Calculations on Cs₂CeBr₆ (space group P3̄m1, no. 164) with HSE06 yield a calculated band gap of 2.71 eV.
With r²SCAN, we obtain for CsH₅P₂O₈ (space group P1̄, no. 2) a volume of 12.1 Å³ per atom. In the lab, CsH5P2O8 (P-1) shows a volume of 12.22 Å³/atom (diffraction).
With PBEsol+DMFT, we obtain for MgNb₅O₁₂ (space group C2, no. 5) a largest lasting moment of a d shell in the paramagnet of 0.154 μB, a largest instantaneous moment of a d shell of 1.424 μB and a mass enhancement of the quasiparticles of 1.202.
With PBEsol, we obtain for Ti₂Cu₃ (space group Cmcm, no. 63) (+4.5% [001]/[100] shear strain) a net magnetic moment of 0.19 μB per atom.
Calculations on CsICl₆ (space group R3̄, no. 148) with PBEsol+D3(BJ) yield a calculated band gap of 2.34 eV.
Calculations on ZrSiS4 (space group I41/amd) (at 4 GPa) with PBEsol yield a calculated band gap of 1.54 eV.
Calculations on Mg2Zn2S3Se (space group R-3m) with PET-OMat-S (machine-learned potential) yield a volume of 18.0 Å³ per atom.
Calculations on CuCd₂AlTe₄ (space group I4̄2m, no. 121) with PBEsol yield a calculated smallest direct gap of 0.823 eV.